Simulation summary

| compound | space group | measured | method | average volume per atom [Å^3/atom] |
|---|---|---|---|---|
| trigonal RbSrHoBr<sub>6</sub> | #163 | - | r2SCAN+rVV10 | 38.5 |
| monoclinic K<sub>2</sub>LiU<sub>2</sub>S<sub>6</sub> | #12 | - | r2SCAN+rVV10 | 27.3 |
| orthorhombic GdMnGe | #62 | volume = 20.21 Å³/atom (diffraction) | r²SCAN | 20.4 |
| rhombohedral Tm<sub>6</sub>PuO<sub>12</sub> | #148 | - | r²SCAN | 13.3 |
| Ag3OsBr9 | Cc | - | r2SCAN+rVV10 | 28.4 |
| orthorhombic Mg<sub>2</sub>ZnAl | #47 | - | r²SCAN | 18.2 |
| orthorhombic Ir<sub>7</sub>Zn<sub>5</sub>B<sub>3</sub> | #51 | - | r²SCAN | 12.4 |
| monoclinic Li<sub>2</sub>Ba<sub>2</sub>CeO<sub>5</sub> | #12 | - | r²SCAN | 15.1 |